Computed values

| Compound | Space group | Case | Theory | Remark | Result | expt. |
|---|---|---|---|---|---|---|
| Sn$_{2}$NiCu$_{2}$Au | C2/m, monoclinic | - | SevenNet-l3i5 (machine-learned potential) | - | bulk modulus 105 GPa | - |
| beta′-Mg$_{9}$Si$_{5}$ | - | point defect Au$_{\mathrm{Mg}}$ (4-fold site), 1 in 18 | GGA-PBEsol | - | density of states within about 0.4 eV of the Fermi level 0.222 states/eV per atom | - |
| Ba$_{4}$PBiO | I4mm, tetragonal | point defect Sb$_{\mathrm{Bi}}$, 1 in 5 | MACE-MPA-0 (machine-learned potential) | - | substitution energy -0.3 eV | - |
| (001)-oriented GaHg$_{2}$CsTe$_{4}$ surface | I222, orthorhombic | 18.9 Å film | GGA-PBEsol | - | surface energy 0.1 J/m² | - |
| Cu$_{2}$IrMg$_{3}$ | P$\bar{3}$m1, trigonal | point defect V$_{\mathrm{Ir}}^{×}$, 48-atom cell, from the pure elements | r2SCAN+rVV10+SOC | doubtful: it includes the strain energy of another functional's geometry | formation energy 0.8 eV | - |
| Ti3Ir2Pt | P4/mmm | (110) surface, 8.1 Å film | HSE | - | calculated band gap 0.0 eV | - |
| Sn$_{5}$Ge$_{8}$Si | Cm, monoclinic | point defect Sb$_{\mathrm{Sn}}$ (site 2 of 5), 1 in 15 | vdW-DF3-opt2 | - | substitution energy 0.5 eV | - |
| Cu$_{6}$LuO$_{8}$ | Fm$\bar{3}$m, cubic | - | SevenNet-0 (machine-learned potential) | - | formation energy -1.1 eV per atom | - |
| niobium diarsenide | C2/m, monoclinic | - | r²SCAN | - | shortest distance between two atoms 2.448 Å | - |
| iron digermanide | I4/mcm, tetragonal | - | AM05 | - | density of states within about 0.4 eV of the Fermi level 0.577 states/eV per atom; spin polarisation near the Fermi level -27.33 %; largest spin moment on one atom 1.311 μB | ordered moment = 1.2 μB (tetragonal Al2Cu type, for Fe) |
| (100)-oriented AuMoV$_{2}$ surface | P4/nmm, tetragonal | 9.2 Å film | r²SCAN | - | work function 4.0 eV | - |
| (100)-oriented Sn$_{3}$Ag$_{8}$ surface | C2/m, monoclinic | 13.6 Å film | r2SCAN+SOC | - | density of states within about 0.2 eV of the Fermi level 0.291 states/eV per atom | - |
| Au4Ag | I4/mmm | Mg substituting for Ag, 1 in 5 | r²SCAN | doubtful | substitution energy -1.2 eV | - |
| Ni5CuGe2 | Pbam | neutral Ni-on-Cu antisite, 32-atom cell, from the pure elements | r²SCAN | - | formation energy -0.4 eV | - |
| Co$_{3}$Al$_{3}$Pt$_{2}$Ir$_{4}$ | I4/mmm, tetragonal | - | r²SCAN | doubtful: it relaxed to a cell whose proportions differ from the given one's by over 8% | bulk modulus 234 GPa | - |
| Al$_{2}$Ga$_{3}$InAs$_{6}$ | C2, monoclinic | point defect Tl$_{\mathrm{Ga}}$ (site 1 of 2), 1 in 12 | rev-vdW-DF2 | doubtful: it includes the strain energy of another functional's geometry | substitution energy 1.1 eV | - |